{"formula": "niobium(II) oxide", "sg": "Pm3̄m, no. 221", "case": "P = 6 GPa", "xc": "PET-OMAD-S (machine-learned potential)", "remark": "without LO-TO splitting", "highest optical phonon frequency at Γ [cm-1]": 515}
{"formula": "quicksilver", "sg": "P6/mmm, no. 191", "xc": "r2SCAN meta-GGA", "remark": "without LO-TO splitting", "highest optical phonon frequency at Γ [cm-1]": 62}
{"formula": "InPd", "sg": "P6̄m2, no. 187", "xc": "DFT (PBEsol)", "remark": "without LO-TO splitting", "highest optical phonon frequency at Γ [cm-1]": 201}
{"formula": "MoNb", "sg": "Pm3̄m, no. 221", "xc": "LAK", "remark": "without LO-TO splitting", "highest optical phonon frequency at Γ [cm-1]": 239}
{"formula": "zincblende zinc monosulfide", "case": "-1.2% (001) biaxial strain", "xc": "SevenNet-0 (machine-learned potential)", "remark": "without LO-TO splitting", "highest optical phonon frequency at Γ [cm-1]": 237, "measured": "unstrained ZnS (F-43m): highest zone-centre phonon 277.5 cm⁻¹ (16 K, Raman scattering)"}
{"formula": "B2 AuLu", "case": "under biaxial strain of +3% in the (001) plane, other dimensions fixed", "xc": "CHGNet 0.3.0 (machine-learned potential)", "remark": "without LO-TO splitting", "highest optical phonon frequency at Γ [cm-1]": 25}
{"formula": "N₄NbTi₂Zr", "sg": "P4mm, no. 99", "xc": "DFT (PBEsol)", "remark": "without LO-TO splitting", "highest optical phonon frequency at Γ [cm-1]": 610}
{"formula": "fluorite-type lutetium dihydride", "sg": "Fm3̄m, no. 225", "case": "+1.5% (001) biaxial strain", "xc": "r2SCAN meta-GGA", "remark": "without LO-TO splitting", "highest optical phonon frequency at Γ [cm-1]": 1208, "measured": "unstrained LuH2 (Fm-3m): highest zone-centre phonon 1200 cm⁻¹ (powder, Raman spectroscopy)"}